Simulation summary

When orthorhombic WGeSi [No. 38] (+1% uniaxial deformation along [010]) is calculated with r2SCAN, the largest Ge–ligand distance in the first coordination shell is 2.717 Å and the mean ε_trans is -0.142 %. When LiPtAgGa [F-43m] is calculated with TPSS, the enthalpy of formation is -0.40 eV atom⁻¹. When rhombohedral HfZrSe4 [No. 166] is calculated with PBE, the enthalpy of formation is -1.04 eV atom⁻¹. When monoclinic MnFe3 [No. 12] (under uniaxial strain of +1.5% in the [100] direction, other dimensions fixed) is calculated with TPSS, the average DOS within approximately ±0.2 eV of the Fermi level is 1.656 states/eV per atom and the average Fermi velocity is 2.887 10⁵ m/s. We ran LDA on orthorhombic LiPd4Au2Cd [No. 47] and found that its atomic volume is 15.0 Å3/atom. When SnSi4C5 [Imm2] (-3% biaxial strain in the (001) plane) is calculated with PBE, the largest Sn–ligand distance in the first coordination shell is 2.139 Å and the strain along the (001) plane normal is 2.067 %. When zinc-blende MgSe is calculated with r2SCAN+D4, the atomic volume is 26.0 Å3/atom. When an ultrathin sheet of HfVSe4 (uniaxial strain of +0.5% parallel to the shortest primitive vector) is calculated with PBE, the net spin moment is 0.19 Bohr magnetons per atom. We ran LDA on tetragonal Ru4N3 [No. 139] (at the lattice parameters of Nb4N3) and found that its net spin moment is 0.00 Bohr magnetons per atom. When L12 Fe3Ni [No. 221] is calculated with PBEsol, the net spin moment is 1.86 Bohr magnetons per atom. When orthorhombic RuCo5 [No. 38] ((100)-plane biaxial strain: +3%) is calculated with PBEsol, the largest Co–ligand distance in the first coordination shell is 2.666 Å and the strain along the (100) plane normal is -1.840 %. When SnPbGe2Si16 [Pm] (+4.5% biaxial strain in the (001) plane, other dimensions held) is calculated with PBE, the strain energy E_s is 45.74 meV per atom and the direction-averaged in-plane stress σ_ip (positive for tension) is 6.689 GPa. When monoclinic Pb3ZrTi2O9 [No. 6] (-1% uniaxial deformation along [010]) is calculated with r2SCAN, the calculated E_g (direct) is 2.618 eV. We ran PBE+D3(BJ) on PbZrN2 [P3m1] (at 6 GPa) and found that its volume change is -9.698 %. When rhombohedral MgZnGeSiO6 [No. 146] is calculated with PBE, the atomic volume is 9.7 Å3/atom. We ran LDA on delta-WN and found that its D(E_F) is 0.521 states/eV per atom and its average Fermi velocity is 6.976 10⁵ m/s. We ran PBE+D3(BJ) on NbSnTe4 [P3m1] and found that its mass density is 7.132 g cm⁻³, its average nearest-neighbour interatomic distance is 2.868 Å, its unit cell dimension a is 3.828 Å, its c-axis length is 13.24 Å and its mean bond length between the Nb site and its 6 nearest neighbours is 2.823 Å. We ran PBEsol on BaSrTi2O6 [P4/mmm] (remark: doubtful) and found that its harmonic average of the effective mass of holes over crystal directions is 1.111 mₑ. When GaAl6SbAs6 [Cm] is calculated with AM05, the enthalpy of formation is -0.35 eV atom⁻¹. We ran PET-OMAD-S (machine-learned potential) on orthorhombic MoGe2 (+3.6% uniaxial deformation along [100]) and found that its atomic volume is 15.7 Å3/atom. As measured, unstrained MoGe2 (Pnma) has a volume of 15.65 Å³/atom (diffraction). When rock-salt SrO [Fm-3m] (at 5 GPa) is calculated with GW (G0W0@LDA), the calculated E_g is 5.35 eV. When SrO (Fm-3m) at ambient pressure is measured, the band gap is 5.8 eV. When cubic NaBiSe2 [No. 227] is calculated with r2SCAN (remark: doubtful: it includes the strain energy of another functional's geometry), the total-energy difference E − E(ordered R-3m) is 1.466 meV per atom. When tetragonal LaYAl2O6 [No. 123] is calculated with optB88-vdW (remark: doubtful), the harmonic average of the effective mass of holes over crystal directions is 0.892 mₑ. When trigonal Mg2ZnO3 [No. 164] (under uniaxial strain of -3.6% in the [0001] direction, other dimensions fixed) is calculated with PBE0, the calculated E_g (direct) is 5.893 eV.